DFT results

La3CoGa3Ge2 [P-62m]; MACE-MPA-0 (machine-learned potential); elastic stiffness c44 57.88 GPa; Poisson's ratio (Hill) 0.292; longitudinal sound velocity vl (polycrystalline) 3.854 km/s; vt (polycrystal) 2.090 km/s; Debye characteristic temperature from elastic data 247.8 K
MgO2 [Pa-3], Ni substituting for Mg, 1 in 16; HSE06 hybrid DFT; computed largest gap near EF 5.472 eV; computed gap between the highest occupied and lowest unoccupied levels 5.472 eV; total spin moment per cell 2 μ_B; largest local spin magnetic moment μ_spin 1.724 μ_B; vs experiment: MgO2 (Pa-3): optical gap = 4.41 eV (nanostructure, UV-Vis absorption)
LaAuSi [P-6m2], (11-20) surface plane, 10.8 Å thick layer; HSE06 hybrid DFT; computed band gap Eg 0.0 eV
ordered Ba0.5Sr0.5Te [R-3m], (11-20) surface plane, 9.6 Å thick layer; r2SCAN meta-GGA; ionization energy 4.3 eV
Ti6TaIn5 [Cmmm]; DFT (PBEsol); volume per atom 18 Å3/atom
ScIrGa [Pnma]; DFT (PBEsol); volume per atom 17 Å3/atom
ZnGa2S4 [P-42m]; HSE06 hybrid DFT; computed largest gap near EF 3.139 eV; computed gap between the highest occupied and lowest unoccupied levels 3.139 eV
TaSe2H [Cm]; rVV10; arithmetic mean of the Voigt and Reuss shear moduli 30.78 GPa; VRH Young's modulus 77.37 GPa; elastic stiffness c11 187.4 GPa; elastic stiffness c12 55.85 GPa; elastic stiffness c13 12.99 GPa; elastic stiffness c33 50.18 GPa
MgCdZnTe3 [Imm2], (010) surface plane, 11.2 Å thick layer; r²SCAN+rVV10; specific surface energy 0.4 J/m^2
Cs2WSBr5 [I4mm], As-for-S substitution (AsS), on 1 of 4 sublattice sites; PET-MAD-S 1.6 (machine-learned potential); substitutional energy 1.6 eV
Ti3Fe5RuSi3 [Imm2]; HISS+SOC; volume per atom 11 Å3/atom
Au8AgIn2 [Immm]; optPBE-vdW (remark: doubtful: it includes the strain energy of another functional's geometry); formation energy per atom -0.1 eV/atom